First-principles data

compound  space group  case  theory  remark  result  experiment
CaPtCdSn  Amm2  +3% biaxial strain in the (010) plane  MACE-MPA-0 (machine-learned potential)  -  energy relative to the unstrained cell 8.243 meV/atom; mean in-plane stress, positive in tension 1.801 GPa  -
BaSrZrGeO6  F-43m  -  PBEsol  -  theoretical band gap 4.07 eV  -
tetragonal RuCoPdSi$_6$  No. 107  -  r2SCAN  -  density of states within about 0.2 eV of the Fermi level 0.410 states/eV per atom  -
trigonal GeSi$_2$C$_2$Sn  No. 156  -  optB88-vdW  -  density of states within about 0.4 eV of the Fermi level 0.102 states/eV per atom  -
rock-salt lead(II) sulfide  -  -  rev-vdW-DF2  -  shear modulus (Hill average) 31.69 GPa; Young's modulus (Hill average) 80.15 GPa; elastic constant C11 140.7 GPa; elastic constant C12 14.76 GPa; elastic constant C44 19.25 GPa; Poisson's ratio (Hill average) 0.265  shear modulus = 33 GPa (cubic, polycrystal, 293 K, isotropic average from single-crystal data), Young's modulus = 70.4 GPa (ultrasonic pulse echo), C11 = 126 GPa (cubic, single crystal, 298 K), C12 = 29.8 GPa (galena, single crystal, 298 K), C44 = 23 GPa (300 K), Poisson's ratio = 0.27 (polycrystal, PECS sintered)
orthorhombic In$_2$Al$_2$P$_3$Sb  No. 35  -  PBE  -  theoretical smallest direct gap 0.377 eV  -
MoS2  -  sheet, +2% biaxial strain in its plane  PET-OMat-S (machine-learned potential)  -  energy relative to the unstrained cell 8.139 meV/atom; mean in-plane stress, positive in tension 2.019 N/m  -
tetragonal ordered CeTe$_{0.5}$S$_{0.5}$  No. 123  -  PBE  doubtful  net moment 0.36 μB/atom  -
tetrataenite (FeNi)  -  uniaxial strain ∥ [110]: -3%, transverse dimensions constant  PBE  -  density of states within about 0.2 eV of the Fermi level 0.615 states/eV per atom; mean Fermi velocity 4.577 10⁵ m/s; spin polarisation near the Fermi level -19.84 %; largest spin moment on one atom 2.478 μB; energy relative to the unstrained cell 7.932 meV/atom; uniaxial stress, positive in tension -7.694 GPa  unstrained Fe0.5Ni0.5 (alloy, Fm-3m): ordered moment = 2.6 μB (for Fe, neutron diffraction and magnetometry)
trigonal titanium(IV) sulfide  No. 164  -1.2% equibiaxial strain in (0001)  r2SCAN+rVV10  -  lowest optical phonon at the zone centre (negative if imaginary) 157.2 cm⁻¹  -
tetragonal Ba$_2$CuTlO$_5$  No. 123  ε$_{biax}$ = +3% in the (001) plane, all other strains zero  PBE  -  mean in-plane stress, positive in tension 5.113 GPa  -
tetragonal Mg$_7$V  No. 139  +1.2% equibiaxial strain in (110)  PBE  -  density of states within about 0.4 eV of the Fermi level 0.534 states/eV per atom; largest spin moment on one atom 2.511 μB; energy relative to the unstrained cell 0.793 meV/atom; mean in-plane stress, positive in tension 0.497 GPa  -